Simulation summary

formula & symmetry & case & theory & remark & result & experiment \\
\hline
KNaCeCl$_6$ & Cm, No. 8 & - & N12-SX & - & computed E$_g$ 3.96 eV & - \\
Li$_4$RhO$_4$ & I4/m, No. 87 & - & DFT-HSE06 & - & computed E$_g$ 1.99 eV & - \\
Fe5B2Si & I4/mcm & at 3 GPa & DFT-PBEsol & - & magnetic moment 0.98 μB per atom & Fe5B2Si (tetragonal Cr5B3-type, I4/mcm) at ambient pressure: saturation moment per atom 1.169 μB (powder, 10 K, M(H) magnetisation) \\
CoPt$_2$PdSi$_4$ & Pm, No. 6 & - & DFT-r2SCAN & doubtful: it includes the strain energy of another functional's geometry & enthalpy of formation -0.59 eV/atom & - \\
Fe6TeSSe & Cm & - & DFT-PBEsol & - & enthalpy of formation -0.02 eV/atom & - \\
orthorhombic benzene (C$_6$H$_6$) & - & - & r2SCAN+rVV10 & - & computed E$_g$ 4.61 eV & band gap 8.0 eV (upper end of the quoted range of measured gaps) \\
BaPt$_2$Si & Pmmn, No. 59 & - & DFT-r2SCAN & - & volumetric mass density 10.03 g/cm³; average distance from each atom to its closest neighbor 2.721 Å; lattice constant a 4.257 Å; cell length b 6.881 Å; lattice parameter c 6.279 Å; average of the 6 shortest interatomic distances from the Pt site 2.608 Å & - \\
ordered Sn$_{0.5}$Ge$_{0.5}$ & Amm2, No. 38 & - & DFT-r2SCAN & - & DOS within ~0.2 eV of E$_F$ 0.362 states/eV per atom & - \\
Pb$_3$Hg$_3$S$_2$Te$_4$ & P4mm, No. 99 & - & DFT-PBEsol & - & DOS within ~0.4 eV of E$_F$ 0.401 states/eV per atom & - \\
Tl$_2$PbBr$_4$ & C2/m, No. 12 & - & DFT-HSE06 & - & computed lowest direct bandgap 2.982 eV & - \\
PdPt$_4$ & C2/m, No. 12 & +0.5% uniaxial strain along [010] & SevenNet-l3i5 (machine-learned potential) & - & strain energy per atom 0.195 meV atom⁻¹; uniaxial stress σ (positive in tension) 0.792 GPa & - \\
Y2CoPt3Si4 & P-4m2 & - & SevenNet-0 (machine-learned potential) & - & modulus of rigidity (Hill average) 27.45 GPa; polycrystalline Young's modulus (Hill) 77.38 GPa; elastic stiffness c11 163.8 GPa; elastic stiffness c12 115.5 GPa; elastic stiffness c13 135.9 GPa; elastic stiffness c33 202.9 GPa & - \\
SO3 & P21/c & +1% biaxial strain in the (001) plane & HSE06+D3(BJ) & - & optical absorption threshold at 10 per micron 8.416 eV; reflectance R at λ = 589 nm 5.705 %; refractive index n (λ = 589 nm) 1.628; Im(ñ) at 589 nm 0.000; refractive index n (λ = 193 nm) 1.796; Im(ñ) at 193 nm 0.000 & - \\
MgRuCo$_2$C & P4/mmm, No. 123 & - & DFT-PBEsol & without LO-TO splitting & ω$_{max}$(Γ) 612 cm^-1 & - \\
HfTi$_2$S$_6$ & P-31m, No. 162 & - & rev-vdW-DF2 & - & elastic stiffness c33 44.97 GPa; elastic stiffness c44 14.39 GPa; Poisson's ratio (Voigt–Reuss–Hill average) 0.207 & - \\
Mg$_2$Hg$_3$SeTe$_4$ & Immm, No. 71 & - & DFT-PBEsol & - & enthalpy of formation -0.39 eV/atom & - \\
Tl$_2$RhF$_6$ & Fm-3m, No. 225 & -3% uniaxial strain along [110], other dimensions held & DFT-r2SCAN & - & spin polarisation near the Fermi level -87.76 %; maximum local spin moment 0.582 μ_B; strain energy per atom -3.087 meV atom⁻¹; uniaxial stress σ (positive in tension) -1.223 GPa & - \\
Sr$_2$MgO$_2$I$_2$ & C2/m, No. 12 & - & MACE-MPA-0 (machine-learned potential) & without LO-TO splitting & ω$_{max}$(Γ) 621 cm^-1 & - \\
HfSi$_5$N$_8$ & I-4, No. 82 & - & DFT-PBEsol & doubtful & harmonic mean of the directional hole effective masses 2.041 m0 & - \\
NaFeF$_3$ & Cmcm, No. 63 & +2% uniaxial strain along [010] & DFT-PBEsol & - & DOS within ~0.2 eV of E$_F$ 0.615 states/eV per atom; spin polarisation near the Fermi level -100 %; maximum local spin moment 3.647 μ_B; strain energy per atom 0.630 meV atom⁻¹; uniaxial stress σ (positive in tension) 1.287 GPa & NaFeF3 (Pnma): ordered moment 4.25 μB (for Fe, at 2 K, by neutron diffraction, on a powder) \\
ScAuS$_2$ & R-3m, No. 166 & - & HISS & - & computed lowest direct bandgap 2.713 eV & - \\
NiAs-type MoN & - & +5.4% shear strain between [11-20] and [1-100] & WC & - & computed E$_g$ 0.00 eV & unstrained MoN (hexagonal, ordered, P63mc): band gap 0 eV (a metal, no gap) \\
BiInSb$_2$Te$_6$ & C2, No. 5 & Imm2 order with 42% unlike pairs & DFT-HSE06 & - & computed E$_g$ 0.00 eV & - \\
C$_4$H$_2$N$_4$S$_4$ & C2/c, No. 15 & at 4.5 GPa & HSE06+D3 & - & computed lowest direct bandgap 4.172 eV & - \\
C$_{10}$H$_2$I$_2$O$_2$S$_2$ & P2$_1$/c, No. 14 & at 6 GPa & MS-PBEl & - & computed E$_g$ 0.48 eV & - \\
L10 CoPt & P4/mmm & +4.5% biaxial strain in the (001) plane & DFT-PBEsol & doubtful & MAE (positive for easy axis) -0.213 meV atom⁻¹; uniaxial magnetocrystalline anisotropy constant K$_u$ (positive for easy axis) -2.557 MJ/m³ & unstrained CoPt (P4/mmm): magnetic anisotropy constant 4.9 MJ/m³ \\
WCo$_4$Al$_3$ & I4/mmm, No. 139 & - & SevenNet-l3i5 (machine-learned potential) & - & modulus of rigidity (Hill average) 37.22 GPa; polycrystalline Young's modulus (Hill) 105.2 GPa; elastic stiffness c11 295.3 GPa; elastic stiffness c12 123.2 GPa; elastic stiffness c13 196.0 GPa; elastic stiffness c33 201.3 GPa & - \\
PdPb & Pnma, No. 62 & - & DFT-PBEsol & - & volumetric mass density 12.66 g/cm³; average distance from each atom to its closest neighbor 2.761 Å; lattice constant a 6.394 Å; cell length b 4.119 Å; lattice parameter c 6.248 Å; average of the 6 shortest interatomic distances from the Pb site 2.817 Å & - \\
CoPtPdNi$_5$ & P4/mmm, No. 123 & - & EAM (force field) & - & elastic stiffness c44 93.89 GPa; Poisson's ratio (Voigt–Reuss–Hill average) 0.351; v$_L$ (polycrystal) 4.739 km s⁻¹; v$_t$ (polycrystal) 2.269 km s⁻¹; Debye temperature from elastic constants 333.4 K & - \\
MgCd2ZnTe4 & R3m & - & DFT-r2SCAN & - & harmonic mean of the directional hole effective masses 0.297 m0 & - \\
ZrSe$_3$ & P2$_1$/m, No. 11 & +1.6% uniaxial strain along [001], other dimensions held & HSE06+D3 & - & computed E$_g$ 1.16 eV & unstrained ZrSe3 (ZrSe3 type, P21/m): optical gap 1.25 eV \\
ScHfMn4 & P4/mmm & - & PET-OMat-S (machine-learned potential) & - & bulk elastic modulus 128 GPa & - \\